Calculated properties

When Na2Ga2Se3Te (C2) is calculated with PET-OMat-S (machine-learned potential), the formation energy is -0.79 eV per atom.
When HfZr₂PtS₈ (C2/m) is calculated with SevenNet-0 (machine-learned potential), the formation energy is -1.15 eV per atom.
We ran GGA-PBEsol on MgCd₄Se₅ (I4̄m2) and found that its formation energy is -0.69 eV per atom.
We ran HSE on TiMo₂N (P4/nmm) and found that its formation energy is -0.82 eV per atom.
When SrPtH₂ (R3̄m) is calculated with HSE, the formation energy is -0.67 eV per atom.
We ran HSE on AuScO₂ (R3̄m) and found that its formation energy is -2.33 eV per atom.
When Zn₄IrCu (I4/mmm) is calculated with BEEF-vdW, the formation energy is -0.21 eV per atom.
When SnW₄S₃Se₇ (P3m1) is calculated with rVV10, the formation energy is -0.26 eV per atom.
When In₂Al₃GaAs₄P₂ (Cm) is calculated with HSE, the formation energy is -0.49 eV per atom.
When CaSc2O4 (Fd-3m) is calculated with r²SCAN+D3(BJ), the formation energy is -3.72 eV per atom.
We ran r²SCAN on Tl₂Te₅ (I4/m) and found that its formation energy is -0.09 eV per atom.
We ran rev-vdW-DF2 on AuAlS₂ (Pccm) and found that its formation energy is -0.78 eV per atom.
We ran PET-OMAD-S (machine-learned potential) on HfZr₂Pt₃Sn₃ (Amm2) and found that its formation energy is -0.85 eV per atom.
We ran MS0 on Be2HgZn3Te6 (P3m1) (remark: doubtful: it includes the strain energy of another functional's geometry) and found that its formation energy is -0.37 eV per atom.
We ran HSE on Sc₂NiZn₃ (R3̄m) (remark: doubtful: it includes the strain energy of another functional's geometry) and found that its formation energy is -0.37 eV per atom.
When NaCuS (P4/nmm) is calculated with PBEsol+D3(BJ), the formation energy is -0.74 eV per atom.
When SrCd₂Ga₂ (I4/mmm) is calculated with GGA-PBEsol, the formation energy is -0.37 eV per atom.
When Ti₂Rh₆B (Fm3̄m) is calculated with LDA, the formation energy is -0.71 eV per atom.
In the lab, TiN (Fm-3m) shows a formation enthalpy of -338.1 kJ/mol (298 K). We ran HSE on TiN (remark: doubtful: it includes the strain energy of another functional's geometry) and found that its formation energy is -1.87 eV per atom.
We ran HSE on CaMgPtGe₂ (I4̄m2) and found that its formation energy is -0.69 eV per atom.
We ran PET-OMAD-S (machine-learned potential) on Cd5HgZn2Te8 (P3m1) and found that its formation energy is -0.34 eV per atom.
We ran LDA on AuCu₄In (F4̄3m) and found that its formation energy is -0.03 eV per atom.
When Ca₄RuN₄ (P1̄) is calculated with AM05 (remark: doubtful: it includes the strain energy of another functional's geometry), the formation energy is -0.87 eV per atom.
We ran r²SCAN+D4 on In4NP2As (Cm) (remark: doubtful: it includes the strain energy of another functional's geometry) and found that its formation energy is -0.21 eV per atom.